Computed values

BaSrHf2O6 (Cmmm); SevenNet-l3i5 (machine-learned potential); average volume per atom 14.5 Å3/atom
ZrFePdSi2 (I-4m2, no. 119), (100) surface, film thickness 5.8 Å; DFT (PBE) (remark: doubtful); surface energy 2.09 J/m^2
CoNiGeSi (P21/m, no. 11); DFT (PBEsol); average DOS within approximately ±0.2 eV of the Fermi level 0.368 states/eV per atom
Pt2NiTe3 (C2/m, no. 12), (001) surface, film thickness 7.6 Å; DFT (PBEsol) (remark: doubtful); minimum atomic pair distance r_min 2.387 Å
In6AsP2Sb3 (P31m, no. 157), (10-10) surface, film thickness 6.7 Å; WC; E_vac − E_VBM 4.97 eV
body-centered cubic Nb, (110) surface, film thickness 14.0 Å; DFT (PBE); E_vac − EF 4.52 eV; vs observed: work function 4.63 eV ((110) face)
RbBr (Pm-3m), (110) surface, 11.2 Å film; DFT-LDA; mean distance to the closest neighbouring atom 3.410 Å; slab thickness d between the centres of the outermost atoms 8.430 Å; minimum atomic pair distance r_min 3.393 Å
Al2PAs (Pmc21); DFT-LDA; heat of formation -0.53 eV atom⁻¹
Ti3NiSi4 (Pm, no. 6), Ge substitutional on Si (10-fold site), dopant: Ge, 12.5%; DFT (PBEsol); average DOS within approximately ±0.4 eV of the Fermi level 0.521 states/eV per atom
In5GaSe5S (Cm, no. 8); PBE+D3(BJ); mean interlayer distance 8.224 Å
Sn3PbSe4 (Pm-3m, no. 221); PBE0 (remark: doubtful: it includes the strain energy of another functional's geometry); formation energy referenced to the Fm-3m phases of PbSe and SnSe 19.17 meV per atom
orthorhombic TiNiSi, (100) surface, film thickness 9.1 Å; DFT (PBEsol); mean distance to the closest neighbouring atom 2.354 Å; slab thickness d between the centres of the outermost atoms 8.785 Å; minimum atomic pair distance r_min 2.213 Å
MgCd3S2Se2 (Cm, no. 8), (010) surface, film thickness 10.5 Å; DFT (PBE); E_vac − E_VBM 5.91 eV
Fe2Ni3 (C2/m, no. 12), (100) surface, film thickness 7.2 Å; DFT (PBEsol); E_vac − EF 4.40 eV
SnGePI (Pmn21, no. 31); GLLB-SC; theoretical direct band gap 1.635 eV
CsRbNaScF6 (F-43m, no. 216); DFT-LDA; bulk elastic modulus 53 GPa
KNaTe (F-43m, no. 216); DFT (PBE); mass density 2.640 g/cm³; mean distance to the closest neighbouring atom 3.384 Å; average distance between K and its 4 nearest neighbours 3.384 Å; average distance between Na and its 4 nearest neighbours 3.384 Å
Cu3TeS3Cl (Cm, no. 8), neutral S vacancy (site 2 of 2), (11-20)-oriented, in-plane biaxial strain of +0.5%, supercell size 32 atoms; DFT (PBE); mean outward displacement of first-shell atoms from the defect site 0.379 Å; largest atomic shift in the host crystal 0.773 Å
zinc blende SiGe, (110) surface, hydrogen-terminated film, 4.0 Å thick; HSE06 hybrid DFT; theoretical direct band gap 2.967 eV
Ta3Nb3As5P (Cm, no. 8); LAK; theoretical band gap Eg 0.00 eV
PbS (P63mc), (10-10) surface, 7.1 Å film; HSE06 hybrid DFT; theoretical direct band gap 1.487 eV; vs observed: bulk PbS (rocksalt, Fm-3m): smallest direct gap 0.41 eV (300 K)
Ni (Fm-3m); DFT-LDA; average DOS within approximately ±0.2 eV of the Fermi level 1.793 states/eV per atom; average Fermi velocity 2.715 10⁵ m/s; spin polarization near EF -79.85 %; largest atomic spin magnetic moment 0.602 μB; vs observed: ordered moment 0.6 μB (fcc, for Ni, 0 K, neutron diffraction)
Na2Zn2S3 (P21/c, no. 14), (010) surface, film thickness 3.5 Å; HSE06@PBE; theoretical direct band gap 3.647 eV; vs observed: bulk Na2Zn2S3 (C2/c): band gap 3.6 eV (powder, diffuse reflectance)
Li3As (Fm-3m, no. 225), neutral As vacancy, 64 atoms per supercell; r2SCAN meta-GGA (remark: doubtful); theoretical largest gap near EF 1.288 eV
MoSe2, vanadium substitutional on Mo in a sheet, dopant: V, 25%; DFT (PBE); E_vac − EF 5.39 eV
Pt2CdSn (P-6m2, no. 187); DFT-LDA; softest optical mode frequency at q = 0 (negative if unstable) 107.8 cm^-1
WMoGeSi3 (Pm, no. 6); PET-MAD-S 1.6 (machine-learned potential); average volume per atom 13.7 Å3/atom
Hf3ZrS5Se3 (Cm, no. 8), Sc substitutional on Hf (next to 4 S and 2 Se), 1 in every 6 substituted; r2SCAN+D3(BJ)-ATM (remark: doubtful); substitutional energy 0.40 eV
WMoTe4 (Pmn21, no. 31), 2D sheet, 2 layers thick; DFT-LDA; average DOS within approximately ±0.2 eV of the Fermi level 0.209 states/eV per atom
Ta3Mo3N4 (P4mm); r2SCAN meta-GGA; cell parameter a 3.028 Å; c-axis lattice parameter 12.63 Å
Cd6S5Se (P3m1, no. 156), P substitutional on Se, 1 in every 4 substituted; DFT (PBEsol) (remark: doubtful: the moment doesn't fit the electron count, so bands are partly filled on this k-mesh); theoretical largest gap near EF 0.491 eV; theoretical energy separation between the highest filled and lowest empty states 0.000 eV
Mn3Co3Ge2 (Amm2, no. 38); DFT (PBE); cell parameter a 4.150 Å; b lattice parameter 5.180 Å; c-axis lattice parameter 8.749 Å